DFT results

| compound | space group | case | method | remark | result | lab value |
|---|---|---|---|---|---|---|
| pyrite-type PdSe2 | - | - | AM05 | - | density of electronic states g(E) within roughly 0.4 eV on either side of the Fermi level 0.558 states/eV per atom | - |
| trigonal NbSnPtS6 | P3m1, no. 156 | - | rev-vdW-DF2 | - | average volume per atom 20.3 Å³ per atom | - |
| monoclinic Li2Ga2S3Te | C2, no. 5 | - | MACE-MPA-0 (machine-learned potential) | - | lowest q = 0 optical phonon frequency ν_opt (minus sign if imaginary) 76.19 cm⁻¹ | - |
| CdZnTiSe4 | I-4 | - | DFT (PBEsol) | - | formation enthalpy -0.67 eV per atom | - |
| tetragonal CS2 | P4_2/mnm, no. 136 | - | rVV10 | doubtful | harmonic mean of the directional hole effective masses 1.016 m₀ | - |
| triclinic C8H6N2O2Se4 | P-1, no. 2 | - | r2SCAN+D3(BJ) | doubtful | effective mass of electrons 0.68 m₀ | - |
| C40 TiSi2 | - | - | SCAN | - | density of electronic states g(E) within roughly 0.2 eV on either side of the Fermi level 0.386 states/eV per atom | - |
| orthorhombic YScZr6Cu4 | Amm2, no. 38 | - | r2SCAN meta-GGA | - | density of electronic states g(E) within roughly 0.4 eV on either side of the Fermi level 0.895 states/eV per atom; E − E(I4mm ordering) 0.134 meV per atom | - |
| ScHf2NbO8 | I-4m2 | - | RS-DDH | - | calculated direct band gap 4.631 eV | - |
| cubic Pd3Cd | Pm-3m, no. 221 | - | BEEF-vdW | - | average volume per atom 16.9 Å³ per atom | - |
| WHf2Se3Te3 | Cm | at 4 GPa | MGGAC | - | density of electronic states g(E) within roughly 0.2 eV on either side of the Fermi level 0.413 states/eV per atom | - |
| tetragonal CrIr4 | I4/m, no. 87 | in the unit cell of CrCo4 | DFT (PBEsol) | - | mean nearest-neighbor separation 2.410 Å; avg. NN distance at the Ir site (12 neighbors) 2.442 Å | - |
| tetragonal Ca2AlBiO6 | I4/m, no. 87 | - | r2SCAN meta-GGA | doubtful | harmonic mean of the directional hole effective masses 1.758 m₀ | - |
| orthorhombic Zn3Hg2S4Te | Imm2, no. 44 | - | HSE06 hybrid DFT | - | formation enthalpy -0.58 eV per atom | - |
| rhombohedral In4Al3Sb7 | R3m, no. 160 | R3m ordering, 43% unlike pairs | HSE06 hybrid DFT | - | calculated Eg 1.01 eV | - |
| orthorhombic CrNi3 | Pmmm, no. 47 | - | DFT-LDA | doubtful | magnetic moment per atom 0.00 μ_B/atom | - |
| trigonal BaMg2P2O8 | P-3, no. 147 | -3% (0001) biaxial strain, out-of-plane dimension fixed | rSCAN | - | effective mass of electrons 0.53 m₀ | - |
| rhombohedral Ge3Sn4C3 | R3m, no. 160 | pressure: 2.5 GPa | CHGNet 0.3.0 (machine-learned potential) | - | average volume per atom 19.1 Å³ per atom | - |
| hexagonal Sc3YN2 | P6_3/mmc, no. 194 | - | PET-OMat-S (machine-learned potential) | - | formation enthalpy -1.27 eV per atom | - |
| MgCd3SeTe3 | P3m1 | -3.6% biaxial strain in the (0001) plane | HSE06 hybrid DFT | - | perpendicular strain ε⊥ along the (0001) normal 2.924 % | - |
| tetragonal CdSn3O4 | P4mm, no. 99 | in the unit cell of MgSn3O4 | DFT-LDA | doubtful: the gap is so narrow that the bands may be inverted | harmonic mean of the directional hole effective masses 0.771 m₀ | - |
| triclinic C17H10N5O8Se4 | P-1, no. 2 | - | r2SCAN+D3(BJ) | - | average volume per atom 12.0 Å³ per atom | - |
| trigonal PdAg6Au2In3 | P3m1, no. 156 | - | DFT (PBEsol) | - | formation enthalpy -0.08 eV per atom | - |
| tetragonal Rb2MnBr4 | I4/mmm, no. 139 | - | r2SCAN+rVV10 | not the ground state | average volume per atom 33.6 Å³ per atom | - |
| NbP2 | C2/m | - | WC | - | average volume per atom 15.8 Å³ per atom | - |
| hexagonal HfZr3Pb2As2 | P-6m2, no. 187 | - | HSEsol+SOC | doubtful: it includes the strain energy of another functional's geometry | E − E(P3m1 ordering) 0.016 meV per atom | - |
| orthorhombic SrMgSi | Pnma, no. 62 | [100] axis strained uniaxially by -2% | revM11 | doubtful | calculated Eg 4.09 eV | - |
| ZnTi2Te4 | C2/m | - | r2SCAN meta-GGA | - | avg. NN distance at the Zn site (6 neighbors) 2.857 Å | - |
| tetragonal In2SiO | I-42d, no. 122 | - | BEEF-vdW | - | average volume per atom 22.5 Å³ per atom | - |
| tetragonal Hf2Si | I4/mcm, no. 140 | [100] axis strained uniaxially by -3% | r2SCAN meta-GGA | - | lattice constant c 5.205 Å; ρ 11.72 g/cm³; mean nearest-neighbor separation 2.704 Å; smallest first-neighbour distance of silicon 2.602 Å; maximum distance from Si to its first-shell neighbors 2.781 Å; strain averaged over the two transverse directions 0.751 % | unstrained Hf2Si (C16, I4/mcm): density = 11.7 g/cm³ (X-ray density); unstrained Hf2Si (I4/mcm): a = 6.553, c = 5.186 Å (polycrystal, X-ray powder diffraction) |
| cubic TaRuCoGa | F-43m, no. 216 | - | DFT (PBEsol) | - | density of electronic states g(E) within roughly 0.2 eV on either side of the Fermi level 0.527 states/eV per atom; average vF 2.799 10⁵ m/s; spin polarisation near the Fermi level 53.32 %; largest atomic spin magnetic moment 0.787 Bohr magnetons; MAE per atom (> 0 for easy axis) 0.000 meV per atom; E_MCA/V (easy axis positive) 0.000 MJ/m³ | - |
| tetragonal Zr4PtCu | I422, no. 97 | - | WC | - | calculated Eg 0.00 eV | - |